## ScInN2 [P4/mmm]
r²SCAN results
computed smallest direct gap: 1.462 eV

## Bi3AsSeTe5 [Cm], constrained to the Bi3SbSeTe5 lattice
HSE06@PBE results
computed smallest direct gap: 0.994 eV

## MgZnO2 [P3m1], +1% biaxial strain in the (0001) plane
PBE0@PBE results
computed smallest direct gap: 4.188 eV
experimental value: MgZnO2 (alloy, P63mc): band gap = 4.5 eV (film)

## CdZnNb2S7 [C2], (001)-plane biaxial strain: -1.5%
PBE0@PBE results
computed smallest direct gap: 2.278 eV

## CaHfTa2O8 [P2], -1.6% uniaxial strain along [001]
GGA-PBE results
computed smallest direct gap: 4.097 eV

## ScAlN2 [P3m1], +3.6% uniaxial strain along [11-20]
GW (G0W0 from PBE) results
computed smallest direct gap: 4.095 eV

## SnS2 [Fd-3m], ε_[111] = -1.6%, uniaxial
GGA-PBEsol results
computed smallest direct gap: 1.073 eV
experimental value: unstrained SnS2 (P-3m1): smallest direct gap = 2.88 eV (optical measurement)

## Cs2Li2SiO4 [P-1], (100)-plane biaxial strain: -3.6%
HSE06@PBE results
computed smallest direct gap: 5.907 eV

## Al2PAs [R3m]
RPBE results
computed smallest direct gap: 2.254 eV

## Ga2CS [P3m1], (0001)-plane biaxial strain: +2%
r²SCAN results
computed smallest direct gap: 1.563 eV

## Ge4S2SeTe [Pm], ε_[100] = -2%, uniaxial
HSE06@PBE results
computed smallest direct gap: 1.106 eV

## B3P2As [I-4m2]
HSE06@PBE results
computed smallest direct gap: 1.837 eV

## SnSi3 [P-4m2], +3% biaxial strain in the (001) plane
GW (G0W0 from LDA) results
computed smallest direct gap: 0.571 eV

## InGa2AlP4 [Pm], +1.5% biaxial strain parallel to (010), zero out-of-plane strain
GGA-PBE results
computed smallest direct gap: 0.876 eV

## CaMg2Sb2 [P-3m1], uniaxial [11-20] strain of +1%, laterally clamped
revPBE results
computed smallest direct gap: 1.390 eV

## ZrPtS4 [P2/m], -3% biaxial strain in the (100) plane
GW (G0W0 from PBE) results
remark: doubtful: the step to a band edge, which was taken from another method's bands, may not hold here
computed smallest direct gap: 1.329 eV

## GaAlSb2 [R3m]
WC results
computed smallest direct gap: 0.247 eV

## cubic Rb3Bi, ε_[110] = +0.8%, uniaxial
r²SCAN results
computed smallest direct gap: 0.657 eV

## MgLaYO4 [I4mm], under 6 GPa
B3LYP results
computed smallest direct gap: 4.700 eV

## spinel ZnIn2O4, ε_[001] = -1.2%, uniaxial
HSE06@PBE results
computed smallest direct gap: 2.650 eV

## BaSnO2 [Pma2], constrained to the PbSnO2 lattice
HSE06@PBE results
computed smallest direct gap: 2.904 eV

## InScNP [P3m1], (0001)-plane biaxial strain: +1.5%
GW (G0W0 from PBE) results
computed smallest direct gap: 1.950 eV

## InAlO3 [P63/mmc]
mBJ results
computed smallest direct gap: 4.349 eV

## Mo2SSe3 [P3m1], +1.5% biaxial strain parallel to (0001), zero out-of-plane strain
HSE06@PBE results
computed smallest direct gap: 1.498 eV

## K3TeF [Pm-3m], (001)-plane biaxial strain: +2.4%
HSE06@PBE results
computed smallest direct gap: 3.117 eV

## YScInN3 [Imm2], +3.6% [001]/[100] shear strain
GGA-PBEsol results
computed smallest direct gap: 1.477 eV

## Mg2SSe [P3m1], under 6 GPa
DFT-LDA results
computed smallest direct gap: 2.944 eV

## Al5P4As [I-4], -1.2% uniaxial strain along [001]
r²SCAN results
computed smallest direct gap: 2.372 eV

## LuNbP2I2 [Pm], (100)-plane biaxial strain: +1.5%
HSE06@PBE results
computed smallest direct gap: 1.960 eV

## In3AlGa2P6 [P31m], (0001)-plane biaxial strain: +2%
r2SCAN+D3(BJ) results
computed smallest direct gap: 1.277 eV

## h-BN, ε_[0001] = -0.75%, uniaxial
HSE06@PBE results
computed smallest direct gap: 4.769 eV
experimental value: BN (hexagonal layered, P63/mmc): smallest direct gap = 6.36 eV (film, 300 K, photocurrent excitation spectroscopy)

## rutile SnO2
GW (G0W0 from PBE) results
computed smallest direct gap: 1.735 eV
experimental value: band gap = 3.5 eV (approximate)